When unstrained AgIn2 (I4/mcm) is measured, the volume is 22.17 Å³/atom (diffraction). AgIn$_2$ (No. 160) (-1.5% uniaxial strain along [11-20]) was studied in PBE, where its volume equals 24 Å³/atom.
Within revTPSS, Ge$_5$HfN$_8$ (No. 82) is found to have a mean electron mass of 0.19 m_e.
MnSnNP (No. 156) was studied in MACE-MPA-0 (machine-learned potential), where its volume equals 17 Å³/atom.
Experiment gives unstrained Nb2O5 (phase not stated) an electron mass of 3 m_e (density-of-states). Within PBEsol, Nb$_2$O$_5$ (niobia) (No. 10) (-1% uniaxial strain along [010]) (remark: doubtful) is found to have a mean electron mass of 0.75 m_e.
RuPC (No. 25) was studied in revTPSS, where its density of states within about 0.2 eV of the Fermi level equals 0.440 states/eV per atom.
A sheet of Bi3SbSe6 was studied in PBEsol, where its ionization energy equals 5.8 eV.
W$_6$Mo (No. 148) (+1.5% biaxial strain in the (0001) plane) was studied in PBE, where its energy relative to the unstrained cell equals 11.68 meV/atom and its mean in-plane stress, positive in tension equals 7.703 GPa.
Within r²SCAN, Rb$_2$Co$_3$S$_4$ (No. 69) is found to have a volume of 22 Å³/atom.
Within MACE-MPA-0 (machine-learned potential), Fe$_5$CuSe$_6$ (No. 148) is found to have a lowest optical phonon at the zone centre (negative if imaginary) of 33.42 cm⁻¹.
Within WC, Mn$_3$Se$_2$ (No. 99) (+4.5% shear strain between [100] and [001]) (remark: doubtful) is found to have an energy relative to the unstrained cell of 2.597 meV/atom and a shear stress of 1.163 GPa.
ordered In$_{0.5}$Al$_{0.5}$P (No. 115) was studied in GFN1-xTB (tight binding), where its volume equals 24 Å³/atom.
Within r²SCAN, Sn3SSeTe (P3m1, #156) is found to have a lattice constant a of 4.281 Å, a lattice constant c of 10.75 Å, a density of 5.792 g/cm³ and a mean distance to the nearest neighbour of 2.912 Å.
An isolated sheet of VTe$_2$ (vanadium ditelluride) was studied in revPBE (remark: doubtful), where its work function equals 4.8 eV.
ordered Ge$_{0.75}$Si$_{0.25}$O$_2$ (No. 10) (-1% biaxial strain in the (100) plane) was studied in LDA, where its mean electron mass equals 0.32 m_e.
Within PBEsol, ZnCd3S4 (Cm) (+1% uniaxial strain along [001]) is found to have a volume of 23 Å³/atom.
fluorite-type nickel disilicide was studied in PBE (remark: without LO-TO splitting), where its top optical phonon equals 312 cm-1.
Within r2SCAN+rVV10, MoSeTe (No. 186) is found to have an energy of formation of -0.5 eV/atom.
In the lab, Ba2PbO4 (I4/mmm) shows a volume of 17.44 Å³/atom (diffraction). Within vdW-DF-C09, Ruddlesden-Popper barium orthoplumbate (No. 139) is found to have a volume of 18 Å³/atom.
ThNi5 (P6/mmm) (+1.5% biaxial strain in the (0001) plane) was studied in LDA, where its density of states within about 0.2 eV of the Fermi level equals 1.241 states/eV per atom, its spin polarisation near the Fermi level equals -6.76 % and its largest spin moment on one atom equals 0.098 μB.
Within PBE, Au2CuSn3 (C2/m) (+1.5% biaxial strain in the (001) plane) is found to have a density of states within about 0.4 eV of the Fermi level of 0.389 states/eV per atom, an energy relative to the unstrained cell of 2.851 meV/atom and a mean in-plane stress, positive in tension of 1.520 GPa.
BaInP (No. 109) (at 1.5 GPa) was studied in PET-OMAD-S (machine-learned potential), where its volume equals 28 Å³/atom.
Within vdW-DF, TaNb$_2$WC$_2$ (No. 156) (-2% biaxial strain in the (0001) plane) is found to have a density of states within about 0.4 eV of the Fermi level of 0.395 states/eV per atom.
Sr$_2$HfPbO$_6$ (No. 225) (on the lattice of Sr2TiPbO6) was studied in PBE, where its calculated smallest direct gap equals 3.201 eV.
Ba2ZrTiO6 (P4/mmm) (+2% biaxial strain in the (001) plane, other dimensions held) was studied in MACE-MPA-0+D3(BJ) (machine-learned potential), where its energy relative to the unstrained cell equals 12.82 meV/atom and its mean in-plane stress, positive in tension equals 6.954 GPa.
Within PBEsol, LiBiO$_3$ (lithium bismuthate) (No. 167) is found to have a volume of 12 Å³/atom.
Within PBE, YAl$_5$N$_6$ (No. 156) (+4.5% biaxial strain in the (11-20) plane, other dimensions held) is found to have a mean electron mass of 0.28 m_e.
Within rev-vdW-DF2, ordered Hf$_3$Ta$_{0.5}$Nb$_{0.5}$C$_4$ (No. 12) (-4.5% biaxial strain in the (001) plane) is found to have a calculated band gap of 0.0 eV.
Measurements on BAs (F-43m) find a highest zone-centre phonon of 697.7 cm⁻¹ (zinc blende, single crystal, Raman spectroscopy). Within PET-OMat-S (machine-learned potential), cubic boron arsenide (No. 216) (remark: without LO-TO splitting) is found to have a top optical phonon of 685 cm-1.
tetragonal perovskite strontium hafnate (-2.25% biaxial strain in the (001) plane) was studied in MACE-MPA-0+D3(BJ) (machine-learned potential), where its volume equals 13 Å³/atom.
Within PET-OMat-S (machine-learned potential), PdAuSn$_8$ (No. 21) is found to have a volume of 26 Å³/atom.
Within r²SCAN, IrAgCuIn (No. 47) (-2.25% biaxial strain in the (001) plane) is found to have a volume of 15 Å³/atom.
ordered In$_{0.75}$Ga$_{0.25}$Se$_{0.75}$S$_{0.25}$ (No. 156) was studied in LDA, where its calculated smallest direct gap equals 0.180 eV.